First-principles data

[r2SCAN+rVV10] ordered ZnIn3.75Ga0.25ON4 [P1, no. 1]: enthalpy of formation = -0.45 eV/atom
[r2SCAN] AlN: enthalpy of formation = -1.63 eV/atom; vs measured: formation enthalpy -318 kJ/mol, or -1.65 eV/atom (298 K, Kubaschewski thermochemical tables)
[r2SCAN+D4] Ga2TeSe [P63mc]: enthalpy of formation = -0.52 eV/atom
[r2SCAN] sillimanite (Al2SiO5) [Pnma]: enthalpy of formation = -3.21 eV/atom; vs measured: formation enthalpy -2585.8 kJ/mol (sillimanite, 298.15 K)
[r2SCAN+rVV10] Si2(CN2)N2 [P21]: enthalpy of formation = -0.81 eV/atom
[HSEsol] Mg3LaSb3 [Pnma, no. 62]: enthalpy of formation = -0.76 eV/atom
[r2SCAN] TaSc3O7 [C2/m, no. 12]: enthalpy of formation = -3.61 eV/atom
[HSE06] IrPTe [Pbca, no. 61]: enthalpy of formation = -0.67 eV/atom
[r2SCAN] AlBa2LiSi2 [Ibam, no. 72]: enthalpy of formation = -0.48 eV/atom
[r2SCANh] ZnTiMoO6 [P-421m]: enthalpy of formation = -2.37 eV/atom
[r2SCANh] ordered PbZr0.5Ti0.5O3 [R3m, no. 160]: enthalpy of formation = -2.62 eV/atom
[r2SCAN+U] VBO4 [P2/c, no. 13]: enthalpy of formation = -2.43 eV/atom
[r2SCAN+rVV10] RhSbAs [P2_1/c, no. 14]: enthalpy of formation = -0.57 eV/atom
[r2SCAN] Ca3BC17 [Amm2]: enthalpy of formation = -0.10 eV/atom
[r2SCAN] RhAlO3 [P6_3/mmc, no. 194]: enthalpy of formation = -2.12 eV/atom
[r2SCAN] Tl2Si2O5 [Pbcn]: enthalpy of formation = -2.28 eV/atom
[r2SCAN] Pd2Pt8As3Se5 [P1]: enthalpy of formation = -0.37 eV/atom
[r2SCAN+rVV10] HfTa2Sb [Cmcm]: enthalpy of formation = -0.34 eV/atom
[r2SCAN] CdSc2O4 [Pnma]: enthalpy of formation = -3.06 eV/atom
[r2SCAN+rVV10] SF7B [P2_13, no. 198]: enthalpy of formation = -2.35 eV/atom; vs measured: SF7B (phase not stated): formation enthalpy -2025 kJ/mol (298 K)
[r2SCAN] Ti3O5 [C2/m, no. 12]: enthalpy of formation = -3.21 eV/atom; vs measured: Ti3O5 (α): formation enthalpy -2459.1 kJ/mol (single crystal, 298.15 K)
[r2SCAN] GaSc3N [Pm-3m, no. 221]: enthalpy of formation = -1.29 eV/atom
[PBEsol] HfMgO2 [P6_3/mmc, no. 194]: enthalpy of formation = -2.57 eV/atom
[HSE06+D3] Sb2Te3 [R-3m]: enthalpy of formation = -0.13 eV/atom; vs measured: formation enthalpy -56.5 kJ/mol (rhombohedral, 298 K)